DFT results

ThPd2Si2 [I4/mmm], Li substituting for Pd (Li_Pd), 1 in every 10 substituted; GGA-PBEsol; density of states within about 0.4 eV of the Fermi energy 0.452 states/eV per atom
LuSc2N3 [P-3m1]; MACE-MPA-0 (machine-learned potential); minimum optical phonon frequency ω_min at the Γ point (imaginary modes negative) 140.5 1/cm
WMoS2Se2 [Pm], neutral antisite W on the Mo sublattice (W_Mo) (next to 1 S and 5 Se), 24 atoms/cell; GGA-PBE; calculated widest DOS gap near the Fermi level EF 0.782 eV; calculated gap between the highest occupied and lowest unoccupied levels 0.782 eV; vs measured: WMoS2Se2 (alloy, P63/mmc): optical gap = 1.74 eV (nanostructure, UV-Vis absorbance)
BaGa3Au2 [P-3m1]; LDA; E_f -0.45 eV atom⁻¹
willemite-II trisilicon tetranitride, Ce substituting for Si (Ce_Si), 1 in every 12 substituted; GGA-PBEsol; lattice parameter a 6.588 Å; avg. dopant–NN distance (4 neighbors) 2.174 Å; relative change in volume per atom 6.242 %
(101) CuAl2-type chromium diantimonide surface, 8.6 Å thick; CHGNet 0.3.0 (machine-learned potential); surface energy per unit area 0.15 J m-2
(11-20) ordered PbS0.5Te0.5 surface [R-3m], 4.4 Å thick; r²SCAN; calculated lowest direct bandgap 1.935 eV
W2Mo3S3Se7 [Cm], As substituting for S (site 3 of 3), 1 in 6; r2SCAN+D3(BJ); lattice parameter a 12.75 Å; cell length b 3.287 Å; c-axis length 14.74 Å; avg. dopant–NN distance (3 neighbors) 2.530 Å; relative change in volume per atom -0.654 %
ordered Hf0.5Ti0.5O2 [C2/m], neutral H interstitial defect (H_i), 36 atoms/cell; GGA-PBEsol; total spin moment per cell 1 μ_B; maximum site-projected spin moment 0.355 μ_B
GaAl3N4 [P3m1]; LDA; lattice parameter a 3.098 Å; c-axis length 9.983 Å
(110) W2MoSi6 surface [I4/mmm], 4.5 Å thick; optB88-vdW; density of states within about 0.2 eV of the Fermi energy 0.691 states/eV per atom
SiGe2N4 [P21/m], (010) surface, 4.5 Å film; PBE0@PBE; electron affinity (EA) 4.70 eV
W2Mo2S2Te5Se [Pm]; PET-OMAD-S+D3(BJ) (machine-learned potential); E_f -0.40 eV atom⁻¹
2H-barium cobaltate [P63/mmc]; r²SCAN; calculated band gap 0.00 eV
ordered Ge2.5Si0.5N4 [I-4], S substituting for N (S_N) (next to 3 Ge), 1 in every 16 substituted; GGA-PBEsol; lattice parameter a 6.929 Å; c-axis length 6.727 Å; avg. dopant–NN distance (3 neighbors) 2.259 Å; relative change in volume per atom 4.838 %
Rb2CaH4, thin film exposing the (001) face, approximately 15 Å thick, with F on the outermost H sites; HSE; calculated band gap 3.72 eV